Simulation summary

Compound & Symmetry & Case & Theory & Remark & Result & measured \\
\hline
RbFeF$_6$ & R-3m & on the lattice of RbRuF6 & LAK & - & magnetic moment 0.4 Bohr magnetons per atom & - \\
ZnPb4S5 & R-3m & - & HSE06 hybrid DFT & - & calculated bandgap 0.6 eV & - \\
TaTiMoPd & P4mm & +3% shear strain between [100] and [001] & PET-MAD-S 1.6 (machine-learned potential) & - & E$_{strain}$ 2.938 meV atom⁻¹; tangential stress 1.861 GPa & - \\
CoRhPt$_4$ & Cmmm & - & LAK & doubtful & ΔE$_f$ -0.2 eV atom⁻¹ & - \\
NaNdTa$_2$O$_6$ & Fm-3m & - & MACE-MPA-0 (machine-learned potential) & - & softest optical mode frequency at q = 0 (negative if unstable) -167.0 cm-1 & - \\
CsRbPtCl4Br2 & I-4m2 & - & r2SCAN meta-GGA & - & calculated minimum direct band gap 1.856 eV & - \\
Al$_4$B$_3$P$_7$ & Imm2 & on the lattice of Al4B3As7 & GGA-PBEsol & - & harmonic mean of the directional hole effective masses 0.280 m_0; VRH shear modulus G 60.04 GPa; VRH Young's modulus 135.5 GPa; Poisson's ratio (Voigt–Reuss–Hill average) 0.128; polycrystalline longitudinal elastic wave velocity v$_l$ 7.860 km/s & - \\
NiAs-type PtSb & P6$_3$/mmc & - & GGA-PBEsol & - & bulk modulus K 142 GPa & - \\
CsCl-type PdAl & - & +1% uniaxial strain along [111] & r2SCAN+rVV10 & - & V/N 14 A^3/atom & - \\
ordered Hf$_{0.5}$Ti$_{0.5}$O$_2$ & P-4m2 & on the lattice of HfSnO4 & r2SCAN meta-GGA & - & mean nearest-neighbor separation 1.993 angstrom; avg. NN distance at the Ti site (4 neighbors) 1.972 angstrom & - \\
silver hexachlororhenate & Fm-3m & - & r2SCAN meta-GGA & - & V/N 23 A^3/atom & Ag2ReCl6 (R-3): volume 23.19 Å³/atom (293 K, diffraction) \\
AsSeBr & P6$_3$mc & - & HSE06+D3 & - & V/N 26 A^3/atom & - \\
cubic perovskite BaMoO$_3$ & Pm-3m & - & rMS-RPBEl & - & density of states within about 0.2 eV of the Fermi energy 0.391 states/eV per atom & - \\
Au$_9$InSn$_2$ & P-6m2 & +3% biaxial strain in the (0001) plane, other dimensions held & DFT-LDA & - & density of states within about 0.4 eV of the Fermi energy 0.361 states/eV per atom & - \\
Ge$_8$SiC$_7$ & P3m1 & at 1 GPa & LAK & - & density of states within about 0.4 eV of the Fermi energy 0.222 states/eV per atom & - \\
chalcostibite copper antimony disulfide & - & -1.2% uniaxial strain along [010] & M06-2X & - & calculated bandgap 4.3 eV & CuSbS2 (Pnma): optical gap 1.4 eV (taken as an indirect edge, at an unstated temperature, by diffuse reflectance, on a powder) \\